Simulation summary

[PET-OMat-S (machine-learned potential)] KScHf2Se6 in Amm2: lowest optical phonon at the zone centre (negative if imaginary) = -45.06 cm⁻¹
[GFN1-xTB (tight binding)] ordered CoGe0.25Si0.75 in R3, at 1.5 GPa: lowest optical phonon at the zone centre (negative if imaginary) = 145.0 cm⁻¹
[MACE-MPA-0 (machine-learned potential)] Cd2In3ScO8 in R-3m: lowest optical phonon at the zone centre (negative if imaginary) = 84.47 cm⁻¹
[PBEsol] YbSi in Cmcm, +1.6% uniaxial strain along [100], other dimensions held: lowest optical phonon at the zone centre (negative if imaginary) = 81.78 cm⁻¹
[MACE-MPA-0+D3(BJ) (machine-learned potential)] RbNaO8Cl2 in R3m: lowest optical phonon at the zone centre (negative if imaginary) = -129.3 cm⁻¹
[r²SCAN+rVV10] Pb2SSe in P4/nmm, +2.25% shear strain between [100] and [001]: lowest optical phonon at the zone centre (negative if imaginary) = 11.68 cm⁻¹
[LDA] Ti2Ag in I4/mmm: lowest optical phonon at the zone centre (negative if imaginary) = 132.8 cm⁻¹
[MEAM (force field)] hcp Y in P63/mmc: lowest optical phonon at the zone centre (negative if imaginary) = 97.85 cm⁻¹
[BLYP] SnSiGe2 in I-42d: lowest optical phonon at the zone centre (negative if imaginary) = 70.73 cm⁻¹
[PET-MAD-S 1.6+D3(BJ) (machine-learned potential)] HfPdSi in Pnma: lowest optical phonon at the zone centre (negative if imaginary) = 108.8 cm⁻¹
[PBEsol] MgScS2I in I-4m2, on the lattice of MgScSe2I: lowest optical phonon at the zone centre (negative if imaginary) = 40.09 cm⁻¹, mean electronic relative permittivity = 5.344, long-wavelength refractive index (mean over directions) = 2.312
[PBE] ordered MgS0.5Se0.5 in P3m1, at 1 GPa: lowest optical phonon at the zone centre (negative if imaginary) = 72.02 cm⁻¹, mean electronic relative permittivity = 4.340
[PBE] In2AlP2Sb in I-4m2: lowest optical phonon at the zone centre (negative if imaginary) = 42.05 cm⁻¹
[PBEsol] InAlN2 in I-42d, +3.6% biaxial strain in the (001) plane: lowest optical phonon at the zone centre (negative if imaginary) = 152.4 cm⁻¹
[PBE+D3(BJ)] tungsten disulfide in P63/mmc, -2.4% biaxial strain in the (0001) plane: lowest optical phonon at the zone centre (negative if imaginary) = 30.72 cm⁻¹, mean electronic relative permittivity = 11.53, long-wavelength refractive index (mean over directions) = 3.396 [expt.: unstrained WS2 (3R, R3m): electronic permittivity = 6.8 (along c, from reflectance at 0.83 um, at liquid-nitrogen temperature); unstrained WS2 (P63/mmc): refractive index = 3.75 (at 1550 nm, in the basal plane, spectroscopic ellipsometry)]
[PBE+D3(BJ)] antimony telluride in R-3m, -1.5% biaxial strain in the (0001) plane, other dimensions held: lowest optical phonon at the zone centre (negative if imaginary) = 54.28 cm⁻¹